Computed values

Calculations on RaSrSTe (space group R3m) (+2% uniaxial strain along [0001]) with HSE06 yield a calculated energy band gap of 2.4 eV.

Calculations on LuCu₄Ga (space group Cmmm) with r2SCAN+SOC yield a calculated energy band gap of 0.0 eV.

With GW (G₀W₀@r2SCAN), we obtain for H₂InBr₅ (space group P1) a calculated energy band gap of 5.4 eV.

With WC, we obtain for 8H-silicon carbide (at 7.5 GPa) a calculated energy band gap of 1.7 eV. As measured, SiC (8H, P63mc) at ambient pressure has a band gap of 2.86 eV (indirect, exciton gap).

With M06-SX, we obtain for Sr2Bi2O7 (space group Imma) (-0.8% uniaxial strain along [001]) a calculated energy band gap of 2.3 eV.

Calculations on ordered SrS₀.₂Se₀.₈ (space group I4/mmm) with DD-r2SCANH yield a calculated energy band gap of 3.9 eV.

Calculations on dicobalt boride (space group I4/mcm) (at 8 GPa) with HSE06 yield a calculated energy band gap of 0.0 eV. When Co2B (I4/mcm) at ambient pressure is measured, the band gap is 0 eV (a metal, no gap).

Calculations on Ag2CuSn (space group P4/mmm) (on the lattice of Pd2CuSn) with HISS+SOC yield a calculated energy band gap of 0.0 eV.

With MS0, we obtain for ordered Ga₀.₅Al₁.₅NP (space group P3m1) a calculated energy band gap of 0.0 eV.

Calculations on silicon phosphide (space group P3̄m1) (-2% biaxial strain in the (0001) plane) with revM06 yield a calculated energy band gap of 2.3 eV. As measured, unstrained SiP (Cmc21) has a band gap of 1.71 eV.

With HSE06, we obtain for CsYTeSe (space group R3m) (on the lattice of CsAcTeSe) a calculated energy band gap of 2.7 eV.

With HSE06, we obtain for In₂Ga₂N₃As (space group Cm) a calculated energy band gap of 0.0 eV.

With HSE12s, we obtain for ordered Mg₀.₅Zn₀.₅SiN₂ (space group I4̄) a calculated energy band gap of 4.7 eV.

Calculations on ordered Zr₀.₅Ti₀.₅O₂ (space group Pmc2₁) with SCAN0 yield a calculated energy band gap of 5.5 eV. In experiments on Zr0.5Ti0.5O2 (alloy, Pbcn), the band gap is 3.65 eV (diffuse reflectance at room temperature).

Calculations on Bi2SiO5 (space group Cmc21) with HSE06 yield a calculated energy band gap of 4.0 eV.

With DD-PBE0, we obtain for ordered Hf₀.₅Ti₀.₅GeC₂ (space group P3m1) a calculated energy band gap of 1.7 eV.

Calculations on PdLiIn₂ (space group Fm3̄m) with HSE06 yield a calculated energy band gap of 0.0 eV.

With evGW@r2SCAN, we obtain for BaLaF₅ (space group C2/c) a calculated energy band gap of 12.2 eV.

With PBEsol, we obtain for Al₃BN₂As₂ (space group P3m1) (on the lattice of Al3BN2P2) a calculated energy band gap of 0.0 eV.

Calculations on W₂Ru₂CN (space group Imm2) (on the lattice of Ti2Ru2CN) with r2SCAN yield a calculated energy band gap of 0.0 eV.

Calculations on In₃P₂As (space group P3̄m1) (-0.5% uniaxial strain along [0001]) with MS-B86bl yield a calculated energy band gap of 0.0 eV.

With optB88-vdW, we obtain for Ti₂FeIr₂PdAl₂ (space group P4̄m2) a calculated energy band gap of 0.0 eV.

Calculations on GeInSbSe (space group P3m1) with TPSSh yield a calculated energy band gap of 0.7 eV.

With GW (G₀W₀@HSE06), we obtain for rocksalt zinc oxide (+1.5% uniaxial strain along [001]) (remark: doubtful: the differences between the cells may be largely numerical noise or rounding) a calculated energy band gap of 3.1 eV. Experimentally, unstrained ZnO (phase not stated) has a band gap of 3.2 eV (probably optical gap).